With r²SCAN, we obtain for Sc3Ga2Al in P4/mmm an elastic shear modulus of 38.0 GPa, an elastic modulus (E) of 98.7 GPa, a negative ratio of transverse to axial strain of 0.30, a ρ of 4.43 g/cc, a modulus of hydrostatic compression of 82.2 GPa and a universal anisotropy index A^U of 7.0.

With r²SCAN, we obtain for Np in Pnma an elastic shear modulus of 108 GPa, an elastic modulus (E) of 265 GPa, a negative ratio of transverse to axial strain of 0.22, a ρ of 21.7 g/cc, a modulus of hydrostatic compression of 155 GPa and a universal anisotropy index A^U of 0.20. Measurements on Np (Pnma) find a shear modulus of 82.8 GPa (polycrystal, 298 K, ultrasonic pulse overlap), a Young's modulus of 200 GPa (polycrystal, 298 K, From ultrasonic longitudinal and shear speeds), a Poisson's ratio of 0.22 (polycrystal, 298 K, From ultrasonic longitudinal and shear speeds), a density of 20.5 g/cm³ (orthorhombic P, 298 K) and a bulk modulus of 119 GPa (polycrystal, 298 K, From ultrasonic speeds).

Calculations on UPS in P4/nmm with r²SCAN yield an elastic shear modulus of 59.3 GPa, an elastic modulus (E) of 147 GPa, a negative ratio of transverse to axial strain of 0.24, a ρ of 8.33 g/cc, a modulus of hydrostatic compression of 92.7 GPa and a universal anisotropy index A^U of 0.12.

Calculations on TiPt5P in P4/mmm with r²SCAN yield an elastic shear modulus of 68.8 GPa, an elastic modulus (E) of 188 GPa, a negative ratio of transverse to axial strain of 0.37, a ρ of 16.5 g/cc, a modulus of hydrostatic compression of 240 GPa and a universal anisotropy index A^U of 0.63.

Calculations on Mg3Al4Ge2 in P-62m with r²SCAN yield an elastic shear modulus of 23.4 GPa, an elastic modulus (E) of 63.2 GPa, a negative ratio of transverse to axial strain of 0.35, a ρ of 3.26 g/cc, a modulus of hydrostatic compression of 69.7 GPa and a universal anisotropy index A^U of 0.32.

With r²SCAN, we obtain for Ca2AuGa3 in Cm an elastic shear modulus of 37.6 GPa, an elastic modulus (E) of 94.2 GPa, a negative ratio of transverse to axial strain of 0.25, a ρ of 6.37 g/cc, a modulus of hydrostatic compression of 62.4 GPa and a universal anisotropy index A^U of 0.28.

Calculations on VZn2 in I4/mmm with r²SCAN yield an elastic shear modulus of 54.3 GPa, an elastic modulus (E) of 140 GPa, a negative ratio of transverse to axial strain of 0.29, a ρ of 7.28 g/cc, a modulus of hydrostatic compression of 111 GPa and a universal anisotropy index A^U of 4.0.

With r²SCAN, we obtain for VMoAu in C2/m an elastic shear modulus of 55.3 GPa, an elastic modulus (E) of 150 GPa, a negative ratio of transverse to axial strain of 0.36, a ρ of 12.1 g/cc, a modulus of hydrostatic compression of 172 GPa and a universal anisotropy index A^U of 1.8.

With r²SCAN, we obtain for Y2Pd4InGe3 in P-4m2 an elastic shear modulus of 33.7 GPa, an elastic modulus (E) of 92.3 GPa, a negative ratio of transverse to axial strain of 0.37, a ρ of 8.19 g/cc, a modulus of hydrostatic compression of 117 GPa and a universal anisotropy index A^U of 0.38.

With r²SCAN, we obtain for Ca3Au2 in R-3 an elastic shear modulus of 16.0 GPa, an elastic modulus (E) of 42.6 GPa, a negative ratio of transverse to axial strain of 0.33, a ρ of 6.17 g/cc, a modulus of hydrostatic compression of 41.4 GPa and a universal anisotropy index A^U of 0.16.

With r²SCAN, we obtain for Cu3Al in Pm-3n an elastic shear modulus of 43.1 GPa, an elastic modulus (E) of 118 GPa, a negative ratio of transverse to axial strain of 0.37, a ρ of 7.39 g/cc, a modulus of hydrostatic compression of 147 GPa and a universal anisotropy index A^U of 6.1. In the lab, Cu3Al (bcc, Im-3m) shows a Young's modulus of 81.4 GPa (polycrystal, 873 K).

With r²SCAN, we obtain for Ca5Al2Si2N8 in Pbcn an elastic shear modulus of 82.3 GPa, an elastic modulus (E) of 206 GPa, a negative ratio of transverse to axial strain of 0.25, a ρ of 3.21 g/cc, a modulus of hydrostatic compression of 137 GPa and a universal anisotropy index A^U of 0.14.